First-principles data

At the hybrid DFT (HSE06) level, alpha-MnMoO4 (C2/m) shows a theoretical smallest direct gap of 3.36 eV and a theoretical E_g (with SOC) of 3.34 eV.

According to hybrid DFT (HSE06), rhombohedral Cl6KTa (R-3) has a theoretical smallest direct gap of 3.97 eV and a theoretical E_g (with SOC) of 3.86 eV.

At the HSE06+D3 level, NaCl-type CaTe shows a theoretical smallest direct gap of 3.43 eV, a theoretical E_g (with SOC) of 1.81 eV, a density of 4.58 g/cm3 and a signed distance to the hull of all other phases (positive above) of -968 meV per atom. When it is measured, the optical gap is 4.1 eV and the density is 4.33 g/cm³ (B1).

At the hybrid DFT (HSE06) level, orthorhombic HoK2MoO8P (Ibca) (remark: 4f levels left out) shows a theoretical smallest direct gap of 5.49 eV and a theoretical E_g (with SOC) of 5.48 eV.

At the hybrid DFT (HSE06) level, tetragonal F4PdSr (I4/mcm) shows a theoretical smallest direct gap of 3.62 eV.

At the hybrid DFT (HSE06) level, tetragonal AgLaOSe (P4/nmm) shows a theoretical smallest direct gap of 2.22 eV.

According to hybrid DFT (HSE06), orthorhombic Er2Se4Sr (Pnma) (remark: 4f levels left out) has a theoretical smallest direct gap of 2.16 eV and a theoretical E_g (with SOC) of 2.08 eV.

According to hybrid DFT (HSE06), monoclinic Ge3Se2Te (C2/m) has a theoretical smallest direct gap of 0.33 eV and a theoretical E_g (with SOC) of 0.08 eV.

At the hybrid DFT (HSE06) level, Ag2CdSiTeS3 (Cm) shows a theoretical smallest direct gap of 1.72 eV.

At the hybrid DFT (HSE06) level, Li3CoFe2O6 (C2/m) shows a theoretical smallest direct gap of 3.35 eV.

According to hybrid DFT (HSE06), trigonal Sb2Se5Sn2 (P-3m1) has a theoretical smallest direct gap of 0.38 eV.

According to hybrid DFT (HSE06), Tb2SnSe4 (P2/m) (remark: 4f levels left out) has a theoretical smallest direct gap of 1.79 eV and a theoretical E_g (with SOC) of 1.44 eV.